Calculated properties

GaAlAu10Sr2 (No. 115), -3% uniaxial deformation along [001] by PET-OMat-S (machine-learned potential) => average volume per atom 20.1 Å^3/atom
Al2In4P5As (No. 156), under biaxial strain of +1.6% in the (0001) plane by r2SCAN => average volume per atom 24.9 Å^3/atom
Cd2AgV (No. 123) by LAK => average volume per atom 20.3 Å^3/atom
In3Pt2 (No. 164) by vdW-DF-cx => average volume per atom 20.4 Å^3/atom
Mo5Al (No. 65), under biaxial strain of +0.75% in the (010) plane by HSEsol => average volume per atom 15.1 Å^3/atom
Au (No. 225), under biaxial strain of -0.75% in the (111) plane by PBEsol => average volume per atom 17.2 Å^3/atom [expt.: unstrained Au (Fm-3m): volume = 16.88 Å³/atom (293 K, diffraction)]
RuHf5 (No. 123) by PBEsol => average volume per atom 19.9 Å^3/atom
MgSc3Au2 (P4/mmm) by r2SCAN => average volume per atom 20.6 Å^3/atom